NbMnPb2Si2 (C2/m, no. 12) / revPBE / electronic DOS in a window of about ±0.2 eV centered on the Fermi energy: 0.598 states/eV per atom / DOS spin polarization near E_F: -23.11 % / highest spin moment of any atom: 3.647 μ_B
Y2Pt2SiTe (R3m) / PET-OMat-S (machine-learned potential) / lowest zone-center optical phonon frequency (negative if imaginary): 48.51 cm⁻¹
ScCdGe (P63mc) / PET-OMAD-S (machine-learned potential) / lowest zone-center optical phonon frequency (negative if imaginary): 53.88 cm⁻¹
Ag2Ge2O3 (R-3m, no. 166), under 1.5 GPa / PBEsol / volumetric change: -1.657 %
InCuH2O2 (P-4m2, no. 115), under 6 GPa / PBE / volumetric change: -7.954 %
MgZn5Se6 (P3m1) / LDA / directionally averaged hole effective mass (harmonic mean): 0.289 mₑ
Ta2ReRu (Fm-3m, no. 225) / PET-OMat-S (machine-learned potential) / mean atomic volume: 16.2 Å³/atom
strontium titanate (P4mm, no. 99), biaxially strained by +1.6% in the (001) plane / PBEsol / mean atomic volume: 12.0 Å³/atom; vs experimental value: unstrained SrTiO3 (Pm-3m): volume = 11.85 Å³/atom (diffraction)